beta-KBiSe2, r2SCAN+rVV10 optimized structure
functional: QSGW
calculated bandgap energy: 2.21 eV
experiment: band gap 1.09 eV (powder, diffuse reflectance)

CsSmGeSe4 in P212121, on the r2SCAN+rVV10 structure
functional: HSE06
remark: 4f levels left out
calculated bandgap energy: 2.56 eV
experiment: band gap 2.2 eV (orthorhombic)

AgAsSe2 in R-3m
functional: revPBE+D3
calculated bandgap energy: 0.00 eV
experiment: AgAsSe2 (rocksalt (B1), Fm-3m): band gap 0.9 eV

LiN3 in C2/m
functional: PBE0
calculated bandgap energy: 5.83 eV

wulfenite (PbMoO4) in I41/a
functional: SCAN
calculated bandgap energy: 2.97 eV

B1 barium monotelluride
functional: r2SCAN0
calculated bandgap energy: 3.20 eV

half-Heusler MnNiSb in F-43m
functional: HSE06
calculated bandgap energy: 0.00 eV
experiment: band gap 0 eV (C1_b half-Heusler, metallic, no gap)

thallium selenide iodide in P4/mnc, r2SCAN+rVV10 optimized structure
functional: B3LYP
remark: it relaxed far from the starting structure
calculated bandgap energy: 2.39 eV
experiment: band gap 1.86 eV